First-principles data

ZnBi2 in P41212, tetragonal
functional: HSE06 hybrid DFT
theoretical direct band gap: 0.53 eV
density: 7.55 g/cc
E_hull (compound itself excluded from the hull): 68 meV per atom

Zn3CoS4 in P-43m
functional: HSE06 hybrid DFT
theoretical direct band gap: 3.18 eV

YTaNb2O6 in C2221
functional: HSE06 hybrid DFT
theoretical direct band gap: 2.27 eV
theoretical energy gap including spin-orbit interaction: 2.18 eV

CsZnInAs2 in P42/mmc
functional: HSE06+D3
theoretical direct band gap: 0.71 eV
density: 5.78 g/cc
E_hull (compound itself excluded from the hull): -21 meV per atom

HfZr2Se6 in P-31m, trigonal
functional: HSE06 hybrid DFT
theoretical direct band gap: 1.87 eV

FeMoO3 in C2/m, monoclinic
functional: r2SCAN+U
theoretical direct band gap: 1.27 eV
theoretical energy gap including spin-orbit interaction: 0.97 eV

Rb2Na2Sn2Sb2BrCl in P-3m1, trigonal
functional: HSE06+D3
theoretical direct band gap: 1.73 eV
E_hull (compound itself excluded from the hull): 22 meV per atom

1T-HfSe2
functional: HSE06 hybrid DFT
theoretical direct band gap: 2.26 eV
measured: smallest direct gap 2.02 eV (1T, reflectivity)

BaZn2Ga2N4 in P42/m, tetragonal
functional: HSE06 hybrid DFT
theoretical direct band gap: 2.12 eV

NaAg3Ti2Se6 in P31m, trigonal
functional: HSE06 hybrid DFT
theoretical direct band gap: 1.28 eV

Li2MgNb4O8 in R-3m, rhombohedral
functional: r2SCAN meta-GGA
theoretical direct band gap: 1.89 eV

KLiCrO4 in Cc, monoclinic
functional: HSE06 hybrid DFT
theoretical direct band gap: 4.39 eV

LiCaCuSn2Te4 in R3m, rhombohedral
functional: HSE06 hybrid DFT
theoretical direct band gap: 1.20 eV
density: 5.51 g/cc

Y2S3 in Pnma
functional: HSE06+D3
theoretical direct band gap: 1.27 eV
density: 4.43 g/cc
E_hull (compound itself excluded from the hull): -61 meV per atom
measured: Y2S3 (monoclinic, P21/m): band gap 2.58 eV, density 3.87 g/cm³ (theoretical density)

mullite-type Bi2Ga2Al2O9
functional: HSEsol
theoretical direct band gap: 4.02 eV
density: 6.91 g/cc
E_hull (compound itself excluded from the hull): -9 meV per atom

Hf4Te3Se3S2 in P3m1, trigonal
functional: r2SCAN meta-GGA
theoretical direct band gap: 0.30 eV

Lu4C3 in I-43d
functional: HSE06 hybrid DFT
theoretical direct band gap: 1.21 eV

SiP4Se2 in P-1, triclinic
functional: HSE06 hybrid DFT
theoretical direct band gap: 1.28 eV
theoretical energy gap including spin-orbit interaction: 1.28 eV

Cs4CdGa12Sb6P4 in I-43m
functional: HSE06 hybrid DFT
theoretical direct band gap: 1.45 eV

Ra3Ba4AcCoHf7O24 in P3, trigonal
functional: r2SCAN meta-GGA
theoretical direct band gap: 2.33 eV
theoretical energy gap including spin-orbit interaction: 2.27 eV

MgAlAsSe in R3m, rhombohedral
functional: HSE06 hybrid DFT
theoretical direct band gap: 2.74 eV
theoretical energy gap including spin-orbit interaction: 2.64 eV

KLiLu2O4 in P-3m1, trigonal
functional: HSE06 hybrid DFT
theoretical direct band gap: 4.78 eV
density: 6.45 g/cc
E_hull (compound itself excluded from the hull): 55 meV per atom

Ag2BeGeTe4 in I-4, tetragonal
functional: HSE06 hybrid DFT
theoretical direct band gap: 1.16 eV

ordered Mg0.5Cd0.5As2 in F222, orthorhombic
functional: HSE06 hybrid DFT
theoretical direct band gap: 1.54 eV